First-principles data

Formula	Space group	Case	experiment	Functional	Remark	Result
titanium aluminide	R-3m	(0001)-oriented surface, 9.1 Å film	-	HISS	-	work function 4.32 eV
silver chloride	R3m	-	-	r2SCAN	-	lattice constant a 4.274 Å; lattice constant c 30.53 Å
Sc6C2PSe3	P-1	neutral Sc self-interstitial (Sc_{i}), 36-atom cell	-	HSE06	-	density of states within about 0.4 eV of the Fermi level 0.292 states/eV per atom
In2PAs	Cm	(010) surface, 10.6 Å film	-	r2SCAN	-	surface energy 0.64 J/m²
HfTi3S2Se4Te2	Cm	-	-	rev-vdW-DF2	-	volume 23.3 Å³ per atom
CdSnGeO4	Pmc21	-	-	HSE06	-	calculated widest gap near the Fermi level 1.126 eV; calculated gap between filled and empty levels 1.126 eV
Zr4AlAs	P4/mcc	(101) surface, 6.3 Å film	-	PBEsol	-	calculated band gap 0.00 eV
BaTeO4	P21/c	(001) surface, 20.3 Å film	-	PBEsol+D3(BJ)	-	electron affinity 2.81 eV
indium(III) telluride	R-3c	-	In2Te3 (F-43m): volume 35.18 Å³/atom (diffraction)	PBEsol	-	volume 32.0 Å³ per atom
SrZnSb2	I4/mmm	neutral vacant Sr site (Va_{Sr}), 40-atom cell, from the pure elements	-	optB88-vdW	doubtful: it includes the strain energy of another functional's geometry	defect formation energy 3.36 eV
InGa6P2As5	Cm	-	-	r2SCAN	-	lattice constant a 17.48 Å; lattice constant b 4.007 Å; lattice constant c 9.819 Å
V3Mo4	I4/mmm	(100)-oriented surface, 6.1 Å film	-	r2SCAN	-	mean distance to the nearest neighbour 2.483 Å; distance between the film's outermost nuclei 5.066 Å; shortest distance between two atoms 2.403 Å